DFT results

LiInS2 (space group I4/mcm) / PET-OMAD-S (machine-learned potential) (remark: without LO-TO splitting) / ω_max(Γ) 354 1/cm [measured: LiInS2 (Pna21): highest zone-centre phonon 400.4 cm⁻¹ (single crystal, polarized infrared reflectivity fit)]
tetragonal strontium magnesium platinum germanide (SrMgPtGe2) (space group I-4m2, #119) / WC (remark: doubtful: it includes the strain energy of another functional's geometry) / ΔHf -0.7 eV/atom
FeCo4Ga3 (space group P4/mmm) / HSE06 / computed band gap 0.0 eV
Sc4AsSbBi2 (space group P2/m) / PBEsol (remark: without LO-TO splitting) / ω_max(Γ) 252 1/cm
monoclinic lithium silver gold oxide (Li4AgAu3O4) (space group C2/m, #12) / PBEsol / bulk modulus B0 76 GPa
orthorhombic InAlPAs (space group Pmm2, #25), -1.2% biaxial strain in the (010) plane / r2SCANh / computed lowest direct band-gap energy E_dir 2.040 eV
antiperovskite Lu3AlC (space group Pm-3m) / HSE06 (remark: without LO-TO splitting) / ω_max(Γ) 409 1/cm
triclinic molybdenum tungsten oxide (Mo3WO12) (space group P1, #1) / LDA / computed band gap 1.7 eV